Calculated properties

Ho2TeS2 (Immm); r²SCAN+rVV10; cell volume per atom: 29.2 Å³/atom
monoclinic LiHoO2 (P21/c, #14); r²SCAN+rVV10 (remark: 4f moments left out); net spin moment: 0.00 Bohr magnetons per atom
orthorhombic W2IrB (Cmcm, #63); PBE; volumetric mass density: 18.19 g cm⁻³; energy relative to the most stable decomposition products: 182 meV/atom; cohesive energy Ec: 7.75 eV atom⁻¹; density of states at the Fermi level: 0.61 per eV per atom
Tl3VS4 (P-43m), no spin; r2SCAN; cell volume per atom: 52.9 Å³/atom; vs lab value: Tl3VS4 (I-43m): volume 26.41 Å³/atom (diffraction)
cubic KPtTlH6 (F-43m, #216); r²SCAN with spin-orbit coupling; r2SCAN+SOC band gap: 2.61 eV
tetragonal AgInGeSe4 (I-4, #82); HSE06; calculated bandgap energy: 1.88 eV; vs lab value: AgInGeSe4 (tetragonal): band gap 1.58 eV
orthorhombic MnNi4P (Cmcm, #63); r2SCAN; net spin moment: 0.79 Bohr magnetons per atom
SbCl5 (P63/mmc); HSE06; calculated smallest valence-to-conduction band separation at the same k-point: 2.65 eV
K2CuTaS4 (Fddd); HSE06; calculated bandgap energy: 3.44 eV
GdRhP (I41md); r2SCAN; average H binding energy at interstitial sites: 0.32 eV atom⁻¹; volume expansion upon H insertion: 3.3 %; moles of H atoms taken up per mole of host formula units: 1; energy of the H-filled structure relative to competing phases: -15 meV/atom; average binding energy of inserted H: 0.32 eV
CrB-type VB (Cmcm); r2SCAN; shear modulus of elasticity: 247 GPa; Young's modulus E: 577 GPa
tetragonal CaAu2Si2 (I4/mmm, #139); r2SCAN; ΔHf: -0.51 eV atom⁻¹
tetragonal TaNbNi4 (P4/mmm, #123); r2SCAN; volumetric mass density: 10.87 g cm⁻³; energy relative to the most stable decomposition products: 27 meV/atom; cohesive energy Ec: 5.77 eV atom⁻¹; density of states at the Fermi level: 0.43 per eV per atom
triclinic NaFePO5 (P-1, #2); r²SCAN+U; volumetric mass density: 3.28 g cm⁻³; energy relative to the most stable decomposition products: 62 meV/atom
monoclinic Y2MnFe3S6 (C2/m, #12); r2SCAN; net spin moment: 0.00 Bohr magnetons per atom
rhombohedral GdNbN2 (R-3m, #166); r2SCAN; volumetric mass density: 9.22 g cm⁻³; energy relative to the most stable decomposition products: 70 meV/atom; cohesive energy Ec: 6.50 eV atom⁻¹; density of states at the Fermi level: 0.36 per eV per atom
triclinic AgTcCl6 (P-1, #2); r²SCAN+rVV10; ΔHf: -0.86 eV atom⁻¹
PbPtS (P213); PBE; calculated bandgap energy: 0.00 eV
orthorhombic BaYFe2O5 (Pmma, #51); r²SCAN+U; volumetric mass density: 5.91 g cm⁻³; energy relative to the most stable decomposition products: 17 meV/atom
cubic BiRhSe (P213, #198); HSE06; calculated smallest valence-to-conduction band separation at the same k-point: 1.04 eV
tetragonal CrFeNi2 (P4/mmm, #123); r2SCAN; cell volume per atom: 11.4 Å³/atom
tetragonal Sr3Ga2F8 (I4/mmm, #139); r²SCAN+rVV10; ΔHf: -3.46 eV atom⁻¹
orthorhombic Ca2CdSnS4 (Pmm2, #25); r2SCAN; ΔHf: -1.50 eV atom⁻¹
rhombohedral BaW2O7 (R-3m, #166); HSE06; net spin moment: 0.00 Bohr magnetons per atom
hexagonal CaNb2B6 (P6/mmm, #191); PBE; shear modulus of elasticity: 216 GPa; Young's modulus E: 493 GPa
YbPt2Si2 (P4/nmm); r2SCAN; volumetric mass density: 12.05 g cm⁻³; energy relative to the most stable decomposition products: -73 meV/atom; cohesive energy Ec: 5.63 eV atom⁻¹; density of states at the Fermi level: 0.64 per eV per atom
orthorhombic PO2 (Pmn21, #31); r²SCAN+rVV10; ΔHf: -1.92 eV atom⁻¹
tetragonal VNi6Ga (P4/mmm, #123); r2SCAN; ΔHf: -0.28 eV atom⁻¹
TiVC2 (R-3m); r2SCAN; net spin moment: 0.00 Bohr magnetons per atom
tetragonal Y2V2O3S2 (I4/mmm, #139); r²SCANh; net spin moment: 0.00 Bohr magnetons per atom
orthorhombic SrPdIn2 (Cmcm, #63); PBE; volumetric mass density: 6.94 g cm⁻³; energy relative to the most stable decomposition products: -46 meV/atom; cohesive energy Ec: 3.09 eV atom⁻¹; density of states at the Fermi level: 0.47 per eV per atom
orthorhombic TcCoNi (Pnma, #62); PBEsol; cell volume per atom: 11.3 Å³/atom